DFT results

ZrSiN2O [Cc] by DFT-PBE -> formation energy per atom -1.80 eV per atom
BC8 germanium, B_Ge, 1 in 32 by DFT-PBE -> substitution energy 0.96 eV
(001)-oriented anosovite-type tantalum(V) nitride surface, 10.3 Å film by PBE0@PBE -> calculated lowest direct band-gap energy E_dir 3.216 eV
indium yttrium scandium nitride (InYSc2N4) [Pmm2], neutral V_Y, 32-atom cell by DFT (LDA) (remark: doubtful: the moment doesn't fit the electron count, so bands are partly filled on this k-mesh) -> total magnetic moment per cell 1.98 Bohr magnetons, maximum site-projected spin moment 0.393 Bohr magnetons
yttrium platinum bismuthide [R3m], neutral O_i, under -1.5% of biaxial strain in the (111) plane, 24-atom cell, from the pure elements by MACE-MPA-0 (machine-learned potential) -> ΔE_f -1.73 eV
(010)-oriented marcasite-type iron diselenide surface, 11.6 Å film by DFT-PBE (remark: doubtful) -> surface formation energy 0.94 J m-2
NbNi3 [Pmmn], (100) surface, 6.3 Å film by DFT-r2SCAN -> surface formation energy 2.33 J m-2
Co-Ni-Al compound Co2NiAl [I4/mmm], (100) facet, 3.6 Å film by DFT-PBE -> magnetic moment per atom 0.87 μB/atom
(100)-oriented In3AsSb2 surface [I-4m2], 4.5 Å film by LAK (remark: doubtful: it includes the strain energy of another functional's geometry) -> surface formation energy 0.37 J m-2
ordered Hf0.8Zr0.2Se2 [C2/m] by vdW-DF-C09 -> reciprocal of the direction-averaged inverse hole effective mass 0.291 m₀
NiTeSe [P3m1] by DFT (LDA) -> DOS within ~0.4 eV of E_F 0.500 states/eV per atom
rock salt lanthanum phosphide [Fm-3m] by DFT-PBE -> V/N 27.7 Å3/atom; vs observed: volume 27.18 Å³/atom (diffraction)